Calculated properties

GLLB-SC run on BAlP2 [P3m1] finished: computed band gap = 0.88 eV
SevenNet-l3i5 (machine-learned potential) run on Ba2BiNbO6 [Pmm2] finished: energy of formation = -2.35 eV per atom
PBE+D3(BJ) run on HfSiS [P4/nmm] finished: volume = 16.3 Å³ per atom [measured: volume 16.52 Å³/atom (diffraction)]
DFT-PBE run on Ta4NiAl11 [C222], +2% biaxial strain in the (001) plane finished: density of states within about 0.4 eV of the Fermi level = 0.377 states/eV per atom
DFT (r2SCAN) run on Ba10InAl10Pb [Pmm2] finished: density = 4.498 g/cm³, mean distance to the nearest neighbour = 3.186 Å, lattice constant a = 6.088 Å, lattice constant b = 11.25 Å, lattice constant c = 10.59 Å, mean distance from the Pb site to its 5 nearest neighbours = 3.594 Å
DFT-PBE run on B1 LaAs, +3% (001) biaxial strain (remark: without LO-TO splitting) finished: top optical phonon = 138 cm⁻¹
DFT (LDA) run on Ti2SiTe6 [C2/m], +2% (001) biaxial strain finished: density of states within about 0.2 eV of the Fermi level = 0.475 states/eV per atom
MACE-MPA-0 (machine-learned potential) run on In4CN3 [Pm-3m], on the lattice of Hf4CN3 finished: shear modulus (Hill average) = 137.2 GPa, Young's modulus (Hill average) = 359.8 GPa, elastic constant C11 = 540.7 GPa, elastic constant C12 = 207.0 GPa, elastic constant C44 = 120.3 GPa, Poisson's ratio (Hill average) = 0.312